Simulation summary

We ran PBEsol on Fe2CoNi (space group P-6m2) and found that its lattice constant a is 2.452 Å and its lattice constant c is 8.098 Å.

In experiments on B (R-3m), a = 4.908, c = 12.567 Å (α-rhombohedral, hexagonal axes). When α-rhombohedral boron is calculated with PBEsol, the lattice constant a is 4.873 Å and the lattice constant c is 12.49 Å.

In experiments on LaPd3S4 (Pm-3n), a = 6.734 Å (cubic NaPt3O4 type, single crystal, 213 K, single-crystal X-ray diffraction). When cubic LaPd$_{3}$S$_{4}$ (space group Pm$\bar{3}$n) is calculated with r²SCAN, the lattice constant a is 6.765 Å.

When Ti$_{\mathrm{Ta}}$ in triclinic Zr$_{2}$TaMoC$_{4}$ (space group P1) (substitution level 1/4) is calculated with r²SCAN (remark: doubtful: the cells may differ in a second way, such as a distortion that only some of them made, so their differences needn't come from the stated change), the lattice constant a is 3.222 Å, the lattice constant b is 5.556 Å, the lattice constant c is 5.576 Å, the mean distance from the doped site to its 6 nearest neighbours is 2.238 Å and the change in volume per atom is -0.148 %.

We ran r²SCAN on luzonite-type AlGa$_{3}$As$_{4}$ and found that its lattice constant a is 5.669 Å, its density is 4.884 g/cm³, its mean distance to the nearest neighbour is 2.453 Å and its mean distance from Ga to its 4 nearest neighbours is 2.456 Å.

When Ag$_{\mathrm{Cu}}$ in monoclinic Cu$_{2}$Al$_{2}$Se$_{3}$Te (space group C2) (x_Ag = 25%) is calculated with HSE06, the lattice constant a is 12.64 Å, the lattice constant b is 5.811 Å, the lattice constant c is 5.848 Å, the mean distance from the doped site to its 4 nearest neighbours is 2.654 Å and the change in volume per atom is 3.072 %.

We ran PBEsol on Li$_{\mathrm{Ni}}$ (site 4 of 4) in tetragonal Fe$_{4}$Pt$_{3}$Ni$_{7}$ (space group P4/mmm) (x_Li = 14.3%) and found that its lattice constant a is 2.589 Å, its lattice constant c is 25.30 Å, its mean distance from the doped site to its 12 nearest neighbours is 2.683 Å and its change in volume per atom is 2.722 %.

We ran r²SCAN on orthorhombic Co$_{4}$NiAg$_{3}$ (space group Pmm2) and found that its lattice constant a is 2.625 Å, its lattice constant b is 8.406 Å and its lattice constant c is 4.906 Å.